Computed values

compound; space group; case; functional; volume [Å³/atom]; experimental value
Hf3NbS8; I-42m; -; SevenNet-l3i5 (machine-learned potential); 20.3; -
TiRuTe; F-43m; -; DFT-PBEsol; 18.5; -
Cd3SeTe2; P3m1; -; DFT-PBEsol; 32.3; -
HgZn2Pb; F-43m; -; DFT-PBEsol; 21.3; -
demicheleite-(Cl) (BiSCl); Pnma; external pressure of 1.5 GPa; r2SCAN+D3(BJ); 24.5; BiSCl (Pnma) at ambient pressure: volume = 25.79 Å³/atom (diffraction)
S; P3221; +1.5% biaxial strain in the (0001) plane; PBEsol+D3; 22.2; unstrained S (Fddd): volume = 25.76 Å³/atom (298 K, diffraction)
BC8 Si; -; -; PET-MAD-S 1.6 (machine-learned potential); 18.4; volume = 18.26 Å³/atom (diffraction)
CuPt-ordered InGaP2; -; -; DFT (r2SCAN); 23.0; -
Mo4S5SeTe2; Cm; +0.75% (100) biaxial strain; rev-vdW-DF2; 20.5; -
Ge2HfSiN4O2; P1; +1% uniaxial strain along [010]; DFT-PBE; 15.2; -
Al2NP; P3m1; -; PBE+D3; 15.0; -
Pb2HfTiO6; P4/mmm; -; DFT (LDA); 12.7; -
FeCoNi2; Cm; +3% (001) biaxial strain; DFT (LDA); 10.5; -
ScInN2; R-3m; under uniaxial strain of -0.75% in the [0001] direction; DFT-PBE; 12.2; -
fcc Ca; Fm-3m; under uniaxial strain of -2% in the [001] direction; DFT-PBE; 42.1; unstrained Ca (Fm-3m): volume = 43.63 Å³/atom (299 K, diffraction)
TaNbMo2As4; Pm; -; PET-OMat-S (machine-learned potential); 17.3; -